Crystal  Space group  Case  Method  Remark  Result  measured
Mn2Ga2S5  P-3m1  -  HSE  -  computed band-gap energy 1.5 eV  band gap 1.58 eV (powder, diffuse reflectance)
V6Ni4Bi2Ag3NaO24  No. 24  -  r2SCAN+U  the magnetic order is undecided  net spin moment 0.0 μB per atom  -
Be4ZnTe5  No. 160  -  r2SCAN+rVV10  -  computed direct gap Eg^dir 2.94 eV  -
AlGaH4S2BrCl5  No. 1  -  HSE  -  computed band-gap energy 5.3 eV  -
ordered Mg0.25Hg0.5Zn0.25Te  No. 121  -  r2SCAN+rVV10  -  net spin moment 0.0 μB per atom  -
SnBa3S  No. 62  -  G0W0@r2SCAN  -  electron energy at the onset of rapid impact ionization from G0W0 1.9 eV; fast impact ionisation onset E_onset for holes (G₀W₀) 5.9 eV; electron lifetime τ(Ec + 15 eV) from G_0W_0 0.32 fs; computed G₀W₀ bandgap Eg entering the impact ionisation rates 1.16 eV  -
Zn12CuK  No. 226  spin-orbit: if heavy  r²SCAN  -  r2SCAN electron-phonon resistivity at 300 K in the lowest-resistivity direction, including any SOC correction 28.09 μΩ-cm; resistivity anisotropy ρ_max/ρ_min (r2SCAN, with any spin-orbit correction) 1.00; electron-phonon resistivity at 77 K in the Ziman approximation 4.77 μΩ-cm; phonon-limited TCR at 300 K (r2SCAN, including any SOC correction) 0.356 % per K; Drude relaxation time at 300 K (r2SCAN, with any spin-orbit correction) 13.4 fs; r²SCAN intraband plasma frequency with spin-orbit coupling correction, if any 3.61 eV  -
ZnHgAsBr  No. 33  -  r2SCAN+rVV10  -  ΔHf -0.4 eV/atom  -
Nb2ZrY2B10  No. 183  -  r²SCAN  -  net spin moment 0.0 μB per atom  -
InCaTe2  No. 164  -  r²SCAN  -  spin polarization of the current (negative for minority spin) 0.00 %; minimum plasma energy ħω_p over all directions 0.23 eV; largest principal value of the plasma frequency tensor 2.51 eV; ρ0λ 61.2 10⁻¹⁶ Ω m²; best-axis ρλ product 41.1 10⁻¹⁶ Ω m²; vF (rms) 4.07 10⁵ m/s  -
SnCdKRb  No. 59  gap: HSE06, wavelength: 589, thickness: 30  r2SCAN with independent particles and HSE06's gap, at long wavelengths  -  long-wavelength refractive index (IPA) 3.33; IPA birefringence Δn(0) in the static limit 0.760  -
Al2CaO4  No. 146  -  r²SCAN  without LO-TO splitting  ω_max(Γ) 968 cm-1  -
Bi4AgTe2  No. 164  -  HSE06, intrinsic part, bands filled at 300 K  -  HSE06 SHC 522 ħ/e S/cm; HSE06 intrinsic SHC for a spin current polarized along its flow direction 227 ħ/e S/cm  -
BeAu2  No. 139  -  r²SCAN  -  mass density 15.55 g/cm^3; atomization energy per atom 3.67 eV/atom; D(EF) 0.235 per eV per atom  -
IrMgBa2O6  No. 225  -  r²SCAN  -  site magnetic moment (max.) 1.10 μB; Js 0.00 T; lowest energy among non-FM spin configurations, referenced to FM -66 meV per magnetic atom  -
MgZn4O5  P3m1  -  r²SCAN  -  ΔHf -1.9 eV/atom  -
CsRbCuAuO2  P4/mmm  temperature: 300  Boltzmann equation in PET-MAD, on a structure that the potential relaxed and DFT didn't  -  coherence fraction κC/κL at 300 K (MLIP, BTE) 20.00 %; relative weight of the four-phonon channel in the scattering of phonons that carry heat, from MLIP-based Boltzmann transport at 300 K 11.0 %; mean free path above which phonons carry half of the heat at 300 K (Boltzmann transport, machine-learned potential) 9.7 nm; lattice contribution to the a-axis thermal conductivity at 300 K (MLFF + BTE) 0.65 W m⁻¹ K⁻¹; lattice contribution to the thermal conductivity along b at 300 K (Boltzmann transport, ML interatomic potential) 0.65 W m⁻¹ K⁻¹; lattice thermal conductivity along the c axis at 300 K (BTE, MLIP) 0.82 W m⁻¹ K⁻¹  -
In2LiPTe2  No. 119  (100) surface plane  r2SCAN+rVV10  -  surface energy 0.6 J/m2  -
ordered Ge0.9Si0.1  No. 82  -  r2SCANh  -  computed direct gap Eg^dir 1.23 eV; computed Eg^SOC 0.89 eV; mass density 5.07 g/cm^3; E_compound − E_competing phases 2 meV atom⁻¹  -
SnMgN2  No. 166  start: r²SCAN  GW (G0W0@r2SCAN)  -  computed band-gap energy 3.4 eV  SnMgN2 (alloy, Fm-3m): band gap 2.3 eV
Sb6Te2Se  No. 164  -  r2SCAN+rVV10  -  ΔHf -0.1 eV/atom  -
Cd15Nd4S21  No. 8  -  r²SCAN  -  volume per atom 26 Å3/atom  -
half-Heusler CdLiAs  No. 216  -  r²SCAN  -  computed direct gap Eg^dir 0.44 eV  -
AgScS2  R-3m  (10-14) surface  r²SCAN  -  E_vac − E_VBM 5.4 eV  -